DFT (r2SCAN) predicts that O4 Pd1 Pt1 Rb2 [#5] (ordered variant in C2) has a ρ of 5.174 g/cm^3, a mean nearest-neighbour (NN) spacing of 2.178 Å, a lattice parameter along the a axis of 12.91 Å, a lattice constant b of 12.04 Å, a cell length c of 7.661 Å and a ∠(a, c) of the conventional cell of 119.8 deg. hybrid DFT (HSE06) gives Ag1 Ir2 Mg6 [#164] an E_form of -0.28 eV atom⁻¹. r2SCAN+SOC gives SrMg2Hg6 [Immm] (+3.6% biaxial strain in the (001) plane) an electronic density of states near the Fermi level (within about 0.2 eV) of 0.334 states/eV per atom. RPA@r2SCAN gives F4 H2 Mg1 [#12] (remark: doubtful: it includes the strain energy of another functional's geometry) an E_form of -2.42 eV atom⁻¹. HSE06+D3(BJ) predicts that C14H6Br2O2 [P-1] (at 6 GPa) has a calculated Eg^dir of 1.806 eV. DFT-PBEsol gives HgCoS2 [R-3m] an electronic density of states near the Fermi level (within about 0.2 eV) of 0.526 states/eV per atom, an average Fermi velocity of 4.043 10⁵ m/s, a G_Hill of 22.82 GPa, a VRH Young's modulus of 61.99 GPa, a second-order elastic constant C11 of 130.2 GPa and a second-order elastic constant C12 of 58.05 GPa. LDA (VWN) gives Ni1 Re1 Sn1 [#215] an electronic density of states near the Fermi level (within about 0.4 eV) of 1.085 states/eV per atom and a highest spin moment of any atom of 0.001 μ_B. Tersoff (force field) predicts that wurtzite ZnO [#186] ([11-20]–[1-100] shear strain: +1.5%) has a strain energy of 0.392 meV atom⁻¹ and a τ_shear of 0.701 GPa. DFT-PBEsol gives Au1 Bi1 Ge1 [#156] a cell volume per atom of 23.1 Å3/atom. DFT-PBEsol gives Hg2CrAl3O8 [R-3m] an effective mass of electrons of 0.23 mₑ. r2SCAN+D3(BJ) predicts that HfZr2S2Te4 [Cm] has an electronic density of states near the Fermi level (within about 0.2 eV) of 0.140 states/eV per atom. DFT (r2SCAN) predicts that Ac2 Cl2 Se1 Te1 [#164] has an effective mass of electrons of 0.35 mₑ. DFT (r2SCAN) predicts that Li2 Mg1 Si1 Te4 [#121] has a cell volume per atom of 30.3 Å3/atom. DFT-PBEsol predicts that AgCu4CoSn2 [Pmm2] has an electronic density of states near the Fermi level (within about 0.2 eV) of 0.553 states/eV per atom, a spin polarization near EF of -21.88 % and a highest spin moment of any atom of 0.523 μ_B. r2SCAN+rVV10 predicts that C2 Ca1 [#2] has a directional harmonic mean hole mass ⟨1/mh*⟩⁻¹ of 2.677 mₑ. DFT (LDA) predicts that Ag1 In1 Te2 [#156] (remark: without LO-TO splitting) has a highest-frequency Γ mode without LO–TO splitting of 184 cm-1. Measurements on Ag1 In1 Te2 (I-42d) find a highest zone-centre phonon of 168 cm⁻¹ (far-infrared reflectivity). HSE06+D3 predicts that ordered In0.5Al0.5S0.25Te0.75 [#156] (biaxially strained by +1% in the (0001) plane) has a calculated Eg^dir of 1.091 eV, a directional harmonic mean hole mass ⟨1/mh*⟩⁻¹ of 0.358 mₑ, a strain energy of 1.582 meV atom⁻¹ and a mean in-plane stress σ∥ (positive = tensile) of 0.795 GPa. HSE06+D3 gives C10H3Br2Cl2IN2 [P1] (at 1 GPa) a calculated band gap Eg of 4.05 eV. r2SCAN+D3(BJ)-ATM gives C6H14N2 [#14] (biaxially strained by +2.25% in the (001) plane) an effective mass of electrons of 1.38 mₑ. MACE-MPA-0 (machine-learned potential) gives Cd2 Ga3 [#166] a cell volume per atom of 21.3 Å3/atom. DFT (r2SCAN) predicts that NbMnSb [P4/nmm] has a calculated band gap Eg of 0.00 eV. hybrid DFT (HSE06) predicts that tetragonal AgInSe2 (biaxially strained by +1% in the (110) plane) has a calculated Eg^dir of 0.978 eV, a strain energy of 1.287 meV atom⁻¹ and a mean in-plane stress σ∥ (positive = tensile) of 0.731 GPa. In experiments on unstrained AgInSe2 (I-42d), the band gap is 1.18 eV. HSE12s gives Ca2Pt2GaSn3 [Cm] (at 0.5 GPa) a calculated band gap Eg of 0.00 eV. r2SCAN+D3(BJ) predicts that C7 Cl5 N1 [#7] has a cell volume per atom of 18.2 Å3/atom. PBEsol+DMFT predicts that Fe7 Pt1 [#47] has a largest paramagnetic-state d-shell local moment at long times of 2.399 μ_B and a max. instantaneous d moment of 2.666 μ_B. B1WC predicts that Sb2 Te3 [#167] has a cell volume per atom of 34.3 Å3/atom. As measured, Sb2 Te3 (R-3m) has a volume of 31.97 Å³/atom (302 K, diffraction). PET-MAD-S 1.6 (machine-learned potential) predicts that Au1 Sb1 Te2 [#38] has a cell volume per atom of 27.1 Å3/atom. PET-OMAD-S (machine-learned potential) gives Hf5 P4 [#87] a K0 of 114 GPa. MS0 predicts that ordered AgInS1.5Te0.25Se0.25 [#1] has a calculated band gap Eg of 0.61 eV. B1WC predicts that Nb1 O4 Sc1 [#115] has a calculated Eg^dir of 3.451 eV. Experiment gives Nb1 O4 Sc1 (P2/c) an optical gap of 4.8 eV (from a fit with excitons, not a Tauc plot, at room temperature, by diffuse reflectance, on a powder). r2SCAN+rVV10 gives Mo1 Se8 Ti2 Zr1 [#12] (biaxially strained by +1.5% in the (100) plane) a calculated band gap Eg of 0.00 eV. DFT (r2SCAN) gives PbBi2HfO6 [R3] (on the lattice of CaBi2HfO6) a K0 of 104 GPa.